Simulation summary

| Compound | Space group | Case | experiment | Method | Remark | Result |
|---|---|---|---|---|---|---|
| C4Br2F6Te | C2/c | pressure: 4.5 GPa | - | r2SCAN+D3(BJ) | - | direction-averaged hole mass mh (harmonic mean) 1.539 mₑ |
| Ag2SbOF5 | Imm2 | - | - | r2SCAN | doubtful | direction-averaged hole mass mh (harmonic mean) 8.690 mₑ |
| BaPbZn2O2S2 | P3m1 | - | - | vdW-DF-cx | - | direction-averaged hole mass mh (harmonic mean) 1.157 mₑ |
| CdMgSeTe | Pmn21 | same cell size and shape as HgMgSeTe | - | LMBJ | - | direction-averaged hole mass mh (harmonic mean) 0.593 mₑ |
| CSe2 (carbon diselenide) | Pbcn | - | - | r2SCAN+D3(BJ) | doubtful | direction-averaged hole mass mh (harmonic mean) 0.799 mₑ |
| Au3VS3Te | R3m | - | - | OFR2 | - | direction-averaged hole mass mh (harmonic mean) 0.426 mₑ |
| C6Al2Cl10N2S4 | P-1 | - | - | r2SCAN+D4 | doubtful | direction-averaged hole mass mh (harmonic mean) 2.946 mₑ |
| AlGaPbBr6 | R3 | +1% [11-20] uniaxial strain | - | rev-vdW-DF2 | - | direction-averaged hole mass mh (harmonic mean) 1.213 mₑ; strain-induced change in total energy 0.093 meV/atom; tension-positive uniaxial stress 0.141 GPa |
| Si2H2Cl4 | P21/c | - | - | rVV10 | doubtful | direction-averaged hole mass mh (harmonic mean) 2.567 mₑ |
| Ruddlesden-Popper Sr2TiO4 | I4/mmm | +4.5% shear strain between [110] and [001] | - | SOGGA11 | doubtful | direction-averaged hole mass mh (harmonic mean) 1.836 mₑ |
| Mg4Zn3O7 | R-3m | under biaxial strain of -3% in the (0001) plane | - | r2SCAN | - | direction-averaged hole mass mh (harmonic mean) 1.204 mₑ; strain-induced change in total energy 22.41 meV/atom; mean in-plane stress σ∥ (positive = tensile) -13.06 GPa |
| SrZnSi2O6 | R-3 | - | - | PBEsol+D3 | - | direction-averaged hole mass mh (harmonic mean) 1.764 mₑ |
| C5H9NSe3S | P1 | - | - | r2SCAN+D3(BJ) | doubtful: two programs disagree under rVV10 | direction-averaged hole mass mh (harmonic mean) 3.946 mₑ |
| RbCl2 | I4/mmm | +3% (110) biaxial strain, out-of-plane dimension fixed | - | HSE06 | doubtful: two programs disagree under PBEsol | direction-averaged hole mass mh (harmonic mean) 2.150 mₑ |
| C10H6B2F4N4 | C2/m | - | - | HSE06+D3 | doubtful | direction-averaged hole mass mh (harmonic mean) 2.186 mₑ |
| SrMg2P2O8 | P-3 | - | - | HSE06 | doubtful | direction-averaged hole mass mh (harmonic mean) 4.711 mₑ |
| BaPb3O4 | Cmmm | - | - | r2SCAN | doubtful | direction-averaged hole mass mh (harmonic mean) 0.170 mₑ |
| AgBC4As4 | P-43m | - | - | PBEsol | doubtful | direction-averaged hole mass mh (harmonic mean) 2.090 mₑ |
| C5H6IN3O2 | P212121 | pressure: 2 GPa | - | LDA | doubtful | direction-averaged hole mass mh (harmonic mean) 6.022 mₑ |
| La2YBiO4Te2 | Amm2 | -1% [010] uniaxial strain | - | PBEsol | - | direction-averaged hole mass mh (harmonic mean) 0.602 mₑ; strain-induced change in total energy 0.871 meV/atom; tension-positive uniaxial stress -1.316 GPa |
| PbMg7S6Se2 | P3m1 | - | - | HSE06 | doubtful | direction-averaged hole mass mh (harmonic mean) 5.635 mₑ |
| C8H10N2 | P21/c | pressure: 6 GPa | - | r2SCAN | - | direction-averaged hole mass mh (harmonic mean) 1.250 mₑ |
| ZnSnSe3 | R-3 | - | - | r2SCAN | - | direction-averaged hole mass mh (harmonic mean) 0.415 mₑ |
| Bi2S3 (bismuth sulfide) | P21/c | - | - | r2SCAN+D3(BJ) | - | direction-averaged hole mass mh (harmonic mean) 0.523 mₑ |
| KPN2 | Fd-3m | - | - | LDA | doubtful | direction-averaged hole mass mh (harmonic mean) 0.682 mₑ |
| oxide argyrodite Li6PO5Br | - | under biaxial strain of +1.5% in the (001) plane | - | HSE06 | doubtful | direction-averaged hole mass mh (harmonic mean) 4.842 mₑ |
| Li2Ta2SeTe3 | P3m1 | pressure: 4 GPa | - | WC | - | direction-averaged hole mass mh (harmonic mean) 0.767 mₑ |
| ZnAl4As4S | R3m | - | - | EV93 | - | direction-averaged hole mass mh (harmonic mean) 0.354 mₑ |
| Sr6N2BiP | Fm-3m | - | - | PBEsol | doubtful: the gap is so narrow that the bands may be inverted | direction-averaged hole mass mh (harmonic mean) 0.173 mₑ |
| cubic CsPbBr3 | Pm-3m | - | CsPbBr3 (Pnma): hole mass = 0.24 m_e (single crystal, angle-resolved photoelectron spectroscopy) | GLLB-SC | - | direction-averaged hole mass mh (harmonic mean) 0.199 mₑ |
| KLaTi2O6 | Amm2 | same cell size and shape as KLaZr2O6 | - | BLYP | - | direction-averaged hole mass mh (harmonic mean) 1.473 mₑ |
| ordered BeCl1.5I0.5 | Cm | - | - | rMGGAC | doubtful | direction-averaged hole mass mh (harmonic mean) 6.535 mₑ |